First-principles data

- AgCo2F6 (#12): r2SCAN+U volume 12.8 Å³ per atom
- Lu3Os4Ge2 (#189): r²SCAN volume 17.8 Å³ per atom
- Zr3O (#51): r²SCAN volume 17.8 Å³ per atom [measured: Zr3O (R-3c): volume 17.83 Å³/atom (diffraction)]
- TlMn3CrO8 (#166): r²SCAN volume 14.8 Å³ per atom